Computed values

Ga1 N1, biaxial ε∥ = +3%, (112̄0) plane by AM05 -> cell volume per atom 11.8 A^3/atom [expt.: unstrained Ga1 N1 (P63mc): volume = 11.52 Å³/atom (diffraction)]
W4Mo3 (R-3m) by r2SCAN+D3(BJ)+SOC -> cell volume per atom 15.6 A^3/atom
tetragonal Mg1 Ni6 W2 Zn3 (I4mm) by MS-B86bl -> cell volume per atom 12.4 A^3/atom
tetragonal Ca1 Ga1 Pt2 Ti1 (I4̄m2) by HISS -> cell volume per atom 19.1 A^3/atom
tetragonal ordered Zn₀.₅Cd₀.₅S (P4̄m2) by PBEsol -> cell volume per atom 21.8 A^3/atom
tetragonal Au1 Ca1 Cu1 Si2 (I4̄m2) by LDA -> cell volume per atom 16.7 A^3/atom
NiWO4 (P2/c) by LDA (remark: not the ground state) -> cell volume per atom 10.0 A^3/atom [expt.: volume = 10.65 Å³/atom (diffraction)]
hexagonal C1 Ga1 O1 Y1 (P6₃mc) by WC -> cell volume per atom 13.5 A^3/atom